DFT results

tetragonal cesium silver bismuth chloride (100) surface (space group I4/m), slab thickness = 15.1 Å by PBEsol -> ionisation energy 5.77 eV; vs experimental value: Cs2AgBiCl6 (Fm-3m): ionisation energy = 6 eV (film, UPS)
MgZnSSe (space group P63mc), (10-10) surface, 10.4 Å film by r2SCAN -> ionisation energy 5.93 eV
orthorhombic ordered Cd0.2Zn0.8S0.6Te0.4 (010) surface (space group Imm2), slab thickness = 8.1 Å by HISS+SOC -> ionisation energy 5.60 eV
orthorhombic ordered MgGe0.5Si0.5N2 (110) surface (space group Pmn21), slab thickness = 8.4 Å by PBEsol -> ionisation energy 4.59 eV